Calculated properties

| compound | symmetry | case | experimental value | method | remark | result |
|---|---|---|---|---|---|---|
| V4InC2Sb | P-6m2 | (11-20) surface, 6.1 Å film | - | HSE06 | - | workfunction 4.1 eV |
| ZrPd2Cu | I4/mmm | - | - | EAM (force field) | doubtful: it relaxed to a cell whose proportions differ from the given one's by over 8% | softest optical mode frequency at q = 0 (negative if unstable) 112.8 cm⁻¹ |
| HgAuCu4Sb2S8 | Amm2 | - | - | PBEsol | - | computed energy band gap 0.0 eV |
| MoCo2 | Cmcm, No. 63 | (001) slab, film thickness 10.2 Å | - | HSE06 | - | computed energy band gap 0.0 eV |
| MnAu6Ag2 | C2/m | (001) surface, 16.4 Å film | - | HSE06 | - | computed energy band gap 0.0 eV |
| NaCuC2 | P4/mmm, No. 123 | (110) slab, film thickness 10.5 Å | - | PBEsol+D3(BJ) | - | valence band maximum below the vacuum level 5.3 eV |
| CaMgP2Se6 | - | two-dimensional (2D) nanosheet | - | r2SCAN-L | - | valence band maximum below the vacuum level 6.3 eV |
| Ag5Al2 | R-3m, No. 166 | - | - | N12 | doubtful: it includes the strain energy of another functional's geometry | formation enthalpy 0.0 eV/atom |
| Fr2ZnTe2 | C2/c | - | - | r2SCAN | - | a-axis lattice constant 10.77 Å; lattice parameter b 15.61 Å; cell parameter along the c axis 7.235 Å |
| Fe5Al8 | I-43m | Ge substituting for Al (11-fold site), 1 in 16 | - | r2SCAN | - | average DOS within approximately ±0.4 eV of the Fermi level 0.374 states/eV per atom; spin polarization near EF -20.54 %; M_tot per cell 17.28 μ_B; largest on-site spin moment 2.378 μ_B |
| Zr4FeAg | P4/mcc, No. 124 | - | - | TASK | - | average DOS within approximately ±0.4 eV of the Fermi level 0.923 states/eV per atom |
| Sc6RuCo | I4/mmm, No. 139 | (100) slab, film thickness 11.1 Å | - | r2SCAN | doubtful | surface formation energy 1.4 J m-2 |
| HfTaSnSe6 | P3m1, No. 156 | aluminum at the tin position (Al_Sn), 1 out of 4 | - | rev-vdW-DF2 | - | average DOS within approximately ±0.4 eV of the Fermi level 0.339 states/eV per atom |
| GaAlBP3 | P3m1, No. 156 | neutral boron-on-phosphorus antisite defect (B_P) (site 2 of 6), supercell size: 48 atoms, reference: pure elements | - | r2SCAN | - | formation energy E_f 2.9 eV |
| PdAu2Sn2 | C2/c, No. 15 | (001) slab, film thickness 9.8 Å | - | PBEsol | doubtful | average DOS within approximately ±0.2 eV of the Fermi level 0.454 states/eV per atom |
| hexagonal RbMo3S3 | P6_3/m, No. 176 | Rb-site K, 1 out of 4 | - | PBEsol | - | substitutional energy 0.1 eV |
| SbGaO2S | P4mm, No. 99 | - | - | GAM | - | volume 17 Å3/atom |
| CrFe3Sb4 | P-3m1, No. 164 | - | - | HSEsol | - | average DOS within approximately ±0.2 eV of the Fermi level 0.570 states/eV per atom; spin polarization near EF -34.42 %; largest on-site spin moment 3.492 μ_B |
| Ti2TaNbO8 | Cm, No. 8 | nitrogen at the oxygen position (N_O) (site 1 of 8), 1 out of 32 | - | HSE06 | doubtful: the run may have ended in a false, metastable or unconverged electronic or spin state | average DOS within approximately ±0.4 eV of the Fermi level 0.153 states/eV per atom |
| TaWMo4Al2 | R-3m, No. 166 | hafnium at the tantalum position (Hf_Ta), 1 out of 4 | - | PBEsol | - | substitutional energy 0.4 eV |
| Y5AuSe4 | I4/m | - | - | PBEsol | without LO-TO splitting | highest-frequency Γ mode without LO–TO splitting 202 cm⁻¹ |
| AgAl3In2Se8 | P-4, No. 81 | - | - | AK13 | - | computed energy band gap 1.7 eV |
| orthorhombic perovskite NaUO3 | - | - | ordered moment 0.2 μB (for U, roughly, at a low temperature, by neutron diffraction, on a powder) | PBEsol | - | largest on-site spin moment 0.840 μ_B |
| SrPt4Ga2Al | R-3m, No. 166 | calcium at the strontium position (Ca_Sr), 1 out of 4 | - | PET-OMAD-S (machine-learned potential) | - | substitutional energy 0.0 eV |